Calculated properties

Formula, Space group, Theory, Result, experimental value
BaAl2, Fd-3m, r2SCAN meta-GGA, mean atomic volume 26 Å^3/atom, -
"Pd on Pd(100) at +2% strain, at 400 K and 0.001 ML/s", -, DFT (PBE), activation energy for terrace diffusion 0.750 eV, -
PbF4, I41/amd, HSE06 hybrid DFT, theoretical Eg (direct) 3.23 eV, -
TiO2, Pmmn, HSE06+D3, theoretical Eg (direct) 4.77 eV; theoretical density 4.14 g/cm^3; ΔE vs. competing phases 73 meV atom⁻¹, "TiO2 (anatase, I41/amd): smallest direct gap = 3.98 eV (experiment quoted from earlier work); TiO2 (tetragonal 4/mmm): density = 4250 kg/m³ (single crystal)"